First-principles data

Compound  Symmetry  System  Functional  Remark  Result  measured
Na3Ca2BiO6  Fddd  (001) surface, 14.9 Å film  r2SCAN meta-GGA  -  surface formation energy 1.06 J/m^2  -
Cd$_{6}$S$_{4}$SeTe  R3, No. 146  In on the Cd site (next to 3 S and 1 Se), 1/12 substitution  HSE06 hybrid DFT  doubtful: it includes the strain energy of another functional's geometry  energy of substitution 1.09 eV  -
ZrCa$_{2}$O$_{4}$  Pbam, No. 55  (010) facet, d$_{slab}$ = 9.8 Å  HSE06 hybrid DFT  -  average nearest-neighbor distance 2.129 Å; height difference between the highest and lowest nuclei in the film 8.480 Å; shortest interatomic distance 2.032 Å  -
ordered AlAs$_{0.4}$Sb$_{0.6}$  R3m, No. 160  neutral Al monovacancy (site 5 of 5), 40-atom cell, μ$_{i}$ = μ$_{i}$(pure element)  SevenNet-0 (machine-learned potential)  -  E$_{form}$ 1.34 eV  -
ZrYGe  I4/mmm, No. 139  (001) facet, d$_{slab}$ = 7.9 Å  MACE-MPA-0 (machine-learned potential)  -  surface formation energy 0.89 J/m^2  -
SrCaPd2Ga4Si2  C2  -  PET-OMat-S (machine-learned potential)  -  transverse sound velocity v$_{t}$ of the polycrystalline aggregate 2.259 km s⁻¹; θ$_{D}$ from elastic constants 280.2 K  -
ordered Hf$_{0.5}$Ti$_{0.5}$N  R-3m, No. 166  (11-20) facet, d$_{slab}$ = 4.6 Å  GGA-PBEsol  -  near-Fermi-level density of states (DOS, window half-width ≈ 0.2 eV) 0.594 states/eV per atom  -
NbTiCN  C2/m, No. 12  Sn on the Ti site (next to 5 C and 1 N), 1/12 substitution  HSE06 hybrid DFT  doubtful: it includes the strain energy of another functional's geometry  energy of substitution 6.85 eV  -
phenacite-type germanium(IV) nitride  -  Ni on the Ge site, 1/18 substitution  SOGGA  doubtful: it includes the strain energy of another functional's geometry  energy of substitution 4.18 eV  -
RhTa$_{8}$  I4/mmm, No. 139  (110) facet, d$_{slab}$ = 13.6 Å  HSE06 hybrid DFT  -  near-Fermi-level density of states (DOS, window half-width ≈ 0.2 eV) 0.698 states/eV per atom  -
BiSc$_{6}$Sb$_{2}$Se$_{3}$  C2/m, No. 12  -  r2SCAN meta-GGA  -  B$_{0}$ 75 GPa  -
Rh$_{3}$Mg$_{2}$Si  Cmmm, No. 65  (010) facet, d$_{slab}$ = 6.3 Å  r2SCAN meta-GGA  -  theoretical band gap 0.00 eV  -
B2 RuAl  Pm-3m  Ti substituting for Ru, 1 in 16  GGA-PBEsol  -  near-Fermi-level density of states (DOS, window half-width ≈ 0.4 eV) 0.667 states/eV per atom  -
copper germanate  C2/m, No. 12  -  HSE06+D3  not the ground state  mean atomic volume 11.6 Å3/atom  CuGeO3 (Pmma): volume 11.95 Å³/atom (diffraction)
Ta2W2VC5  I4/mmm  -  GGA-PBEsol  -  ΔH$_{f}$ -0.31 eV/atom  -
Ga$_{3}$Pu  P6$_{3}$/mmc, No. 194  -  GGA-PBEsol  not the ground state  near-Fermi-level density of states (DOS, window half-width ≈ 0.4 eV) 1.795 states/eV per atom; spin polarization around the Fermi energy 75.73 %; highest spin moment of any atom 4.817 Bohr magnetons  -
lutetium niobate  I4$_{1}$/amd, No. 141  -  DD-RSH-CAM  -  theoretical band gap 7.19 eV  -
cubic Laves phase ThMg$_{2}$  -  La on the Th site, 1/8 substitution  GGA-PBEsol  -  near-Fermi-level density of states (DOS, window half-width ≈ 0.4 eV) 0.985 states/eV per atom  -
SnIn$_{3}$Au$_{4}$Sb$_{4}$  Cm, No. 8  neutral In monovacancy (next to 4 Au, 3 Sb and 3 Sn), 36-atom cell, μ$_{i}$ = μ$_{i}$(pure element)  PET-MAD-S 1.6 (machine-learned potential)  -  E$_{form}$ 0.39 eV  -
B2 TiRu  Pm-3m  Pb substituting for Ru, 1 in 16  r2SCAN meta-GGA  -  near-Fermi-level density of states (DOS, window half-width ≈ 0.4 eV) 0.376 states/eV per atom  -
Al$_{3}$Ga$_{4}$Sb$_{7}$  R3, No. 146  neutral Ga monovacancy (site 1 of 2), 28-atom cell, μ$_{i}$ = μ$_{i}$(pure element)  GAM  doubtful: it includes the strain energy of another functional's geometry  E$_{form}$ 1.96 eV  -
InCaB$_{2}$O$_{6}$  R-3, No. 148  Zn on the In site, 1/4 substitution  r2SCAN+SOC  -  energy of substitution 2.91 eV  -
Ag$_{2}$PtBa$_{4}$  C2/m, No. 12  (110) facet, d$_{slab}$ = 4.5 Å  r2SCAN meta-GGA  -  near-Fermi-level density of states (DOS, window half-width ≈ 0.2 eV) 0.863 states/eV per atom  -
MnAl  P4/mmm  -  PBEsol+SOC  -  net magnetic moment μ 1.13 μB per atom  -